PET-OMat-S (machine-learned potential) run on ZnPd3 (space group I4/mmm) finished: volume = 15 Å³ per atom
OFR2 run on MnAu2 (space group I4/mmm) finished: volume = 16 Å³ per atom
rev-vdW-DF2 run on B1 sodium chloride finished: volume = 22 Å³ per atom; vs expt.: volume 22.19 Å³/atom (diffraction)
r²SCAN run on AgCu8 (space group I4/mmm), +2.4% biaxial strain in the (001) plane finished: volume = 12 Å³ per atom
HSE run on cadmium oxide (space group R3m), -2% uniaxial deformation along [0001] finished: volume = 16 Å³ per atom; vs expt.: unstrained CdO (Fm-3m): volume 12.94 Å³/atom (diffraction)
r²SCAN run on lead metaniobate (space group C2/m) finished: volume = 15 Å³ per atom; vs expt.: PbNb2O6 (R3m): volume 13.62 Å³/atom (diffraction)
r2SCAN+rVV10 run on Cd4ZnS5 (space group I-4m2) finished: volume = 24 Å³ per atom
r²SCAN run on AuInSe2 (space group R-3m) finished: volume = 28 Å³ per atom
PET-OMAD-S (machine-learned potential) run on Zr2AgAl (space group P4/mmm), +1% uniaxial deformation along [110] finished: volume = 19 Å³ per atom
r2SCAN+D3(BJ) run on Ca2Al2Se5 (space group P-3m1), +0.5% equibiaxial strain in (0001) finished: volume = 26 Å³ per atom
r2SCAN+D3(BJ) run on Zr3S3Se2Te (space group P3m1), -1.6% equibiaxial strain in (0001) finished: volume = 24 Å³ per atom
SevenNet-0 (machine-learned potential) run on Ba2SrO3 (space group Immm), -1.5% uniaxial deformation along [010] finished: volume = 20 Å³ per atom
DFT-LDA run on InSeF (space group P63mc) finished: volume = 18 Å³ per atom
HSE06+D3 run on Mo2SSe2Te (space group Pm) finished: volume = 21 Å³ per atom
PET-OMat-S (machine-learned potential) run on YLu3Al4 (space group Im-3m) finished: volume = 22 Å³ per atom
r²SCAN run on Hf3TaPt8 (space group Immm) finished: volume = 17 Å³ per atom
PET-OMAD-S (machine-learned potential) run on Y2HfTi3Ir4 (space group C222), +1.6% uniaxial deformation along [100] finished: volume = 19 Å³ per atom
r²SCAN run on Pd2In3 (space group P-3m1), +2.4% uniaxial deformation along [0001] finished: volume = 20 Å³ per atom
GGA-PBEsol run on LaGe5 (space group Immm), +0.75% equibiaxial strain in (100) finished: volume = 21 Å³ per atom
vdW-DF-cx run on TaNb3Se2 (space group P4mm), -1.5% equibiaxial strain in (001) finished: volume = 18 Å³ per atom
LAK run on Ni2SnSb (space group P-6m2), -1.2% biaxial strain in the (0001) plane finished: volume = 18 Å³ per atom
PET-OMAD-S+D3(BJ) (machine-learned potential) run on Sc2InGaN4 (space group P2/m), +1.6% biaxial strain in the (001) plane finished: volume = 11 Å³ per atom
r2SCAN+D3(BJ)-ATM run on In3GaSe4 (space group R3m) finished: volume = 28 Å³ per atom
OFR2 run on VMo (space group Fd-3m) finished: volume = 14 Å³ per atom